Simulation summary

## PmZn2Al2 (I4/mmm)
r2SCAN results
V/N: 18.8 A^3/atom

## Mg₂Ag₆Ga (P4₂/mnm, tetragonal)
LDA results
V/N: 16.1 A^3/atom

## Sc₂GeTe₄ (R3̄m, rhombohedral)
r2SCAN+rVV10 results
V/N: 29.2 A^3/atom

## Cu2MgSiSe4 (Pmn21)
r2SCAN+rVV10 results
V/N: 21.7 A^3/atom
lab value: volume = 21.98 Å³/atom (293 K, diffraction)

## Zn16Be16Te31S (Imm2)
HSEsol results
V/N: 24.5 A^3/atom

## Cu₂CdSiSe₃S (Cm, monoclinic)
r2SCANh results
V/N: 21.5 A^3/atom

## Ti₅Nb₅Ge₆ (Amm2, orthorhombic)
r2SCAN results
V/N: 16.8 A^3/atom

## Y₂SiTe (R3̄m, rhombohedral)
r2SCAN+rVV10 results
V/N: 27.3 A^3/atom

## Li₂Pd₃Pb₃ (P6₃/mcm, hexagonal)
r2SCAN results
V/N: 19.8 A^3/atom

## Ca2In2S5 (P-3m1)
r2SCAN+rVV10 results
V/N: 24.9 A^3/atom

## Dy₄Pd₃AgBi₄ (P4̄3m, cubic)
r2SCAN results
V/N: 25.2 A^3/atom

## Ru₅Ir₇ (Cm, monoclinic)
r2SCAN results
V/N: 13.9 A^3/atom

## FeB-type MnB
r2SCAN results
V/N: 8.3 A^3/atom
lab value: volume = 8.58 Å³/atom (diffraction)

## Sc2RuAl3 (P63/mmc)
PBEsol results
V/N: 16.9 A^3/atom

## MgCoNi (Imma)
r2SCAN results
V/N: 13.2 A^3/atom

## CaGa2Si2O8 (C2/c)
r2SCAN results
V/N: 13.5 A^3/atom